compound	symmetry	case	functional	result	lab value
Ge2SiN4	Imma	-	DFT-r2SCAN	frequency of the lowest Γ-point optical mode (negative values denote imaginary frequencies) 183.4 cm^-1; directionally averaged lattice thermal conductivity κ_L at room temperature 56.96 W/m-K; average κ_L at room temperature (isotopically pure) 61.03 W/m-K	-
Sc2ZnSiO6	R3	-	HLE16	conduction-band effective mass 2.97 m_0	-
wolframite InTaO4	-	-	DFT-r2SCAN	lattice parameter a 4.848 angstrom; lattice constant b 5.811 angstrom; length of lattice vector c 5.179 angstrom; theoretical density 8.190 g/cm3; mean NN distance 1.967 angstrom; conventional-cell β 91.30 degrees	a = 4.829, b = 5.779, c = 5.159 Å (powder XRD, on the paper's own axes)
AsFCl2	Cm	at 3 GPa	HSE06+D3(BJ)	V/N 21.4 A^3/atom	-
Nb4Rh4SbAs3	P-43m	-	DFT-PBEsol	frequency of the lowest Γ-point optical mode (negative values denote imaginary frequencies) 56.09 cm^-1	-
chalcopyrite InGaP2	-	-	SCAN+rVV10	ΔH_f -0.37 eV per atom	-
HfZrN2Se	C2/m	-	DFT-PBEsol	V/N 14.8 A^3/atom	-
Na3Ir3Se5S	Cm	-	PET-OMAD-S (machine-learned potential)	S-wave velocity of the polycrystalline material 1.975 km/s; Debye temperature derived from elastic moduli 243.0 K	-